Computed values

1. PdSe2I2Br4 (P-1, No. 2): r2SCAN+rVV10 formation enthalpy -0.2 eV atom⁻¹
2. nickel orthoborate (Ni3(BO3)2) (Pnnm, No. 58): r2SCAN+U average volume per atom 9 Å^3/atom [observed: volume 9.07 Å³/atom (diffraction)]
3. Pd5SnP (P4/mmm, No. 123): r²SCAN formation enthalpy -0.6 eV atom⁻¹
4. Cs4SnSeCl4 (P2_1/m, No. 11): r2SCAN+rVV10 formation enthalpy -1.9 eV atom⁻¹
5. Gd2Pd4InSn (P4/mmm, No. 123): PBE formation enthalpy -0.8 eV atom⁻¹
6. Zr2Nb5C2 (P4/nmm): r²SCAN calculated density 7.72 g/cm^3, decomposition energy (negative if stable) 27 meV per atom, E_coh per atom 6.96 eV atom⁻¹, DOS(EF) 0.84 per eV per atom
7. BaThCl6 (P4_2/m, No. 84): HSE06 theoretical energy gap 6.1 eV
8. Gd7Tl3C2 (Cmmm, No. 65): r²SCAN formation enthalpy -0.5 eV atom⁻¹
9. LiRuF6 (R-3): PBEsol bandwidth W of the frontier d states 0.40 eV, largest transfer integral within the frontier d-band manifold 0.044 eV, variation in orbital energy among the frontier d orbitals 0.02 eV
10. CsAuS (Cmcm, No. 63): HSE06 theoretical energy gap 2.7 eV
11. MgSnP2 (P-4m2, No. 115): r2SCANh formation enthalpy -0.4 eV atom⁻¹
12. Y2Mo2O5 (P4_2/m, No. 84): r2SCAN+U largest atom-resolved magnetic moment 1.85 μ_B, magnetization 0.00 T, ferromagnetic stabilization energy relative to the lowest competing magnetic order -504 meV per magnetic atom
13. Re3Pt (P6_3/mmc, No. 194): PBE formation enthalpy -0.2 eV atom⁻¹
14. LaInS3 (Pnma): r2SCANh formation enthalpy -1.7 eV atom⁻¹
15. NpPd3Be2 (P6/mmm, No. 191): PBE calculated density 10.51 g/cm^3, decomposition energy (negative if stable) 75 meV per atom, E_coh per atom 4.38 eV atom⁻¹, DOS(EF) 1.01 per eV per atom
16. B4 magnesium sulfide: HSE06 theoretical smallest valence-to-conduction band separation at the same k-point 4.53 eV, calculated density 2.06 g/cm^3 [observed: MgS (Fm-3m): density 2.68 g/cm³ (pycnometry)]
17. tavorite-type basic ferric sulfate: r²SCAN average volume per atom 11 Å^3/atom
18. NaAg2RhF6 (Fm-3m): HSE06 theoretical smallest valence-to-conduction band separation at the same k-point 3.04 eV
19. CsGdZnTe3 (Cmcm, No. 63): PBE formation enthalpy -1.1 eV atom⁻¹
20. ordered WSe1.5S0.5 (R3m, No. 160): r2SCAN+rVV10 calculated density 8.77 g/cm^3, decomposition energy (negative if stable) 3 meV per atom, E_coh per atom 5.35 eV atom⁻¹
21. Cu3O4 (C2/m): r2SCAN+rVV10 B0 136 GPa
22. EuBiSb (Cmcm): r2SCAN+rVV10 average volume per atom 30 Å^3/atom
23. Li4GdHg4 (I4/mmm, No. 139): r²SCAN calculated density 9.34 g/cm^3, decomposition energy (negative if stable) 20 meV per atom, E_coh per atom 1.73 eV atom⁻¹, DOS(EF) 0.45 per eV per atom
24. Ti2WCrOs4 (I4/mmm): r²SCAN average volume per atom 15 Å^3/atom